DFT results

formula  symmetry  case  theory  remark  result  experimental value
SiO2  #72  -3.6% strain applied along the [100] axis  r2SCAN meta-GGA  -  lowest optical phonon at the zone centre (negative if imaginary) -39.81 cm⁻¹; mean electronic relative permittivity 2.398; long-wavelength refractive index (mean over directions) 1.548  unstrained SiO2 (phase not stated): electronic permittivity 2.3 (square of refractive index); unstrained SiO2 (quartz, P3121): refractive index 1.54 (at 633 nm)
NaBeAs  #194  -  r2SCAN meta-GGA  doubtful: two programs disagree under PBEsol  mean lattice thermal conductivity at 300 K 12.23 W/(m K); lattice thermal conductivity across the c axis at 300 K 16.77 W/(m K); lattice thermal conductivity along the c axis at 300 K 3.145 W/(m K); mean lattice thermal conductivity at 300 K with a single isotope of each element 12.23 W/(m K)  -
NiAs-type IrSn  -  +1% (11-20) biaxial strain  SOGGA  -  volume 19.1 Å³/atom  unstrained IrSn (P63/mmc): volume 19.05 Å³/atom (diffraction)
SrCaPtZn  #216  -  HSE06 hybrid DFT  -  formation energy -0.46 eV/atom  -
cubic CsPbCl3  Pm-3m  -  r2SCAN meta-GGA  -  theoretical band gap 2.46 eV  -
CsCdP  P4/nmm  -  mBJ  -  mean electron effective mass 0.31 m_e  -
ordered Sn0.5Si0.5S2  #82  -  DSH  -  theoretical smallest direct gap 4.218 eV  -
Ge2N2O  Cmc21  +0.8% biaxial strain in the (001) plane  HSE06+BSE  -  refractive index at 589 nm with excitons 2.026  Ge2N2O (phase not stated): refractive index 1.8 (film, GeO2 layer nitrided by long ammonia anneal)
Ru  -  -  GFN1-xTB (tight binding)  -  lowest optical phonon at the zone centre (negative if imaginary) 158.2 cm⁻¹  -
Sr4Sn2TeSe5  C2/m  on the lattice of Ca4Sn2TeSe5  HSE06 hybrid DFT  -  theoretical band gap 1.73 eV  -
Mg2Zn3Al  #166  -0.8% (0001) biaxial strain  DFT (PBEsol)  -  lowest optical phonon at the zone centre (negative if imaginary) 73.37 cm⁻¹  -
SrPt3Ag2  P6/mmm  -  r2SCAN meta-GGA  -  volume 19.5 Å³/atom  -